DFT results

formula  symmetry  case  method  remark  result  experimental value
trigonal ordered Mg₀.₅Zn₀.₅O  P3m1  under biaxial strain of +2% in the (0001) plane  rigid-ion Morse (force field)  -  lowest optical phonon frequency at Γ (imaginary shown as negative) 155.4 1/cm  -
Mn5FeSi2  Amm2  -  SevenNet-0 (machine-learned potential)  doubtful: it relaxed to a cell whose proportions differ from the given one's by over 8%  lowest optical phonon frequency at Γ (imaginary shown as negative) 84.14 1/cm  -
monoclinic HfZrTa₂O₈  Pm  -  SevenNet-0 (machine-learned potential)  -  lowest optical phonon frequency at Γ (imaginary shown as negative) 61.54 1/cm  -
orthorhombic CsGeBr₂I  Amm2  -  DFT-PBEsol  -  lowest optical phonon frequency at Γ (imaginary shown as negative) 19.85 1/cm  -
hexagonal GeSb₄Te₇  -  under biaxial strain of -2.4% in the (0001) plane  rVV10  -  lowest optical phonon frequency at Γ (imaginary shown as negative) 16.24 1/cm  -
ceria (CeO₂)  -  +4.5% shear, axes [110] and [001]  DFT-PBE  -  lowest optical phonon frequency at Γ (imaginary shown as negative) 247.1 1/cm; ε∞ (isotropic average) 7.906; direction-averaged n(0) 2.812  unstrained CeO2 (Fm-3m): electronic permittivity 5.31 (single crystal, transmissivity and reflectivity); unstrained CeO2 (cubic, Fm-3m): refractive index 2.2 (at 5000 nm)
ZrSi5C6  P3m1  -  DFT-PBE  -  lowest optical phonon frequency at Γ (imaginary shown as negative) 16.52 1/cm  -
Ba2ZrTiO6  Fm-3m  started as R3m  DFT-PBEsol  -  lowest optical phonon frequency at Γ (imaginary shown as negative) 119.1 1/cm  -
hexagonal BN  P6̄m2  -  GFN1-xTB (tight binding)  -  lowest optical phonon frequency at Γ (imaginary shown as negative) 10.17 1/cm  -
hexagonal TiS  P6̄m2  uniaxial [0001] strain of +2%, laterally clamped  DFT-PBEsol  -  lowest optical phonon frequency at Γ (imaginary shown as negative) 320.3 1/cm  -
monoclinic W₃Ag  P2/m  -  PET-OMAD-S (machine-learned potential)  -  lowest optical phonon frequency at Γ (imaginary shown as negative) 41.68 1/cm  -
cubic K₂AgGaF₆  Fm3̄m  fixed K₂AgInF₆ cell  PET-OMat-S+D3(BJ) (machine-learned potential)  -  lowest optical phonon frequency at Γ (imaginary shown as negative) -63.82 1/cm  -